Simulation summary

Task: estimate the PET-OMat-S+D3(BJ) (machine-learned potential) result for Cs₄Ca₄AsPSb₂ (Fmm2, no. 42).
Answer: volume 38.3 Å3/atom

Q: What does DFT-HSE06 give for AlSb₂Se (P1̄, no. 2) (in the unit cell of InSb₂Se)?
A: The computed direct band gap is 1.113 eV.

Q: What does PET-OMat-S (machine-learned potential) give for Y₃TiCo₈ (R3m, no. 160)?
A: The single-crystal elastic constant C44 is 26.44 GPa, the Poisson's ratio from the Hill-averaged bulk and shear moduli is 0.372, the v_L (polycrystal) is 4.309 km s⁻¹, the transverse elastic wave velocity in the polycrystal is 1.947 km s⁻¹ and the Debye temperature derived from elastic moduli is 268.1 K.

Task: estimate the DFT-HSE06 result for Fe₂IrRh₃Pt₃ (Cm, no. 8) (remark: not the ground state).
Answer: mean density of states in a window of roughly ±0.2 eV centred on E_F 0.586 states/eV per atom, spin polarization near E_F -11.14 % and largest atomic spin magnetic moment 3.652 Bohr magnetons

Task: estimate the DFT (LDA) result for CaRhAs (P2₁3, no. 198).
Answer: volume 20.5 Å3/atom

Task: estimate the DFT-PBEsol result for Sc₄SbTe₃ (Fmmm, no. 69).
Answer: volume 24.5 Å3/atom

Q: What does vdW-DF2 give for CdSr2MoO5 (Immm)?
A: The volume is 17.2 Å3/atom.

Q: What does DFT-PBEsol give for CdSiP₂ chalcopyrite?
A: The effective mass of electrons is 0.34 m_0.

Q: What does SevenNet-0 (machine-learned potential) give for Ti6P2O (C2/m)?
A: The formation enthalpy is -1.36 eV atom⁻¹.

Task: estimate the DFT-r2SCAN result for NiVO₄ (P2/c, no. 13) (4.5 GPa).
Answer: longest O bond length in the first coordination shell 2.001 Å and (V − V_0)/V_0 -2.049 %

Task: estimate the DFT-r2SCAN result for VAu₃ (Pm3̄m, no. 221).
Answer: bulk modulus B 133 GPa

Q: What does MACE-MPA-0 (machine-learned potential) give for CaCuPH (P6₃mc, no. 186)?
A: The volume is 15.7 Å3/atom.

Q: What does DFT-r2SCAN give for Pb2Sn2SeS3 (Cmmm)?
A: The longest Se bond length in the first coordination shell is 3.020 Å.

Task: estimate the DFT-PBEsol result for GdCoAl₄ (Cmcm, no. 63).
Answer: mean density of states in a window of roughly ±0.4 eV centred on E_F 0.433 states/eV per atom, spin polarization near E_F -9.56 % and largest atomic spin magnetic moment 6.802 Bohr magnetons

Q: What does SevenNet-l3i5 (machine-learned potential) give for PtIn2SnO6 (R3)?
A: The single-crystal elastic constant C11 is 20.24 GPa, the single-crystal elastic constant C12 is 325.1 GPa, the single-crystal elastic constant C13 is 105.6 GPa, the single-crystal elastic constant C33 is 140.3 GPa and the single-crystal elastic constant C44 is -450.9 GPa.

Task: estimate the DFT-r2SCAN result for HfCo₄Ge₆ (I4̄2m, no. 121).
Answer: mean density of states in a window of roughly ±0.4 eV centred on E_F 0.481 states/eV per atom

Task: estimate the DFT-HSE06 result for Ag₂HgSiSTe₃ (Cm, no. 8).
Answer: volume 29.8 Å3/atom

Q: What does PBEsol+DMFT give for cubic TiC?
A: The largest lasting magnetic moment of any d shell in the paramagnetic regime is 0.031 Bohr magnetons, the max. instantaneous d moment is 1.484 Bohr magnetons and the mass enhancement m*/m is 1.037.

Task: estimate the PET-OMat-S (machine-learned potential) result for SrCaAu2Sn2 (P-3m1) (remark: without LO-TO splitting).
Answer: highest Γ-point phonon frequency 193 1/cm

Q: What does DFT-r2SCAN give for LuTaO4 (I41/a) (remark: doubtful)?
A: The effective mass of electrons is 2.05 m_0.

Q: What does DFT-PBEsol give for Zr₅Al₃C (P6₃/mcm, no. 193)?
A: The formation enthalpy is -0.54 eV atom⁻¹.

Q: What does AK13 give for KAuS₂O₈ (P1̄, no. 2)?
A: The computed energy band gap is 2.33 eV.

Q: What does r2SCAN+rVV10 give for MoSn₄S₈Se₂ (P3m1, no. 156)?
A: The volume is 22.6 Å3/atom.

Q: What does HISS give for ScGe₂ (Cmcm, no. 63)?
A: The volume is 18.1 Å3/atom.

When C9H8INO2S (P-1) at ambient pressure is measured, the volume is 12.69 Å³/atom (298 K, diffraction).
Q: What does r2SCAN+D3(BJ) give for C₉H₈INO₂S (P1̄, no. 2) (6 GPa)?
A: The volume is 9.5 Å3/atom.

Q: What does DFT (LDA) give for AuCl₃ (P2₁/c, no. 14) (ε_biax = -1% in the (001) plane) (remark: doubtful)?
A: The direction-averaged hole mass m_h (harmonic mean) is 3.179 m_0.

As measured, unstrained CdSiAs2 (chalcopyrite, I-42d) has a band gap of 1.6 eV (298 K).
Q: What does TASK give for chalcopyrite CdSiAs2 (I-42d) (+1% uniaxial strain along [001])?
A: The computed direct band gap is 1.752 eV.

Task: estimate the DFT-r2SCAN result for BeAl₂P₂ (P6₃/mmc, no. 194).
Answer: formation enthalpy -0.11 eV atom⁻¹

Q: What does DFT-r2SCAN give for BaHgAsF (P4/nmm) (at 3 GPa)?
A: The volume is 22.2 Å3/atom.

Q: What does rev-vdW-DF2 give for PbSrNBr (R3m, no. 160)?
A: The formation enthalpy is -0.98 eV atom⁻¹.

Q: What does DFT (LDA) give for Mg₄Bi₂O (I4/mmm, no. 139) (remark: doubtful: it includes the strain energy of another functional's geometry)?
A: The formation enthalpy is -0.99 eV atom⁻¹.

Q: What does vdW-DF-cx give for BaSrRhH₅ (Imm2, no. 44) (+1.2% uniaxial strain parallel to [100])?
A: The effective mass of electrons is 0.67 m_0.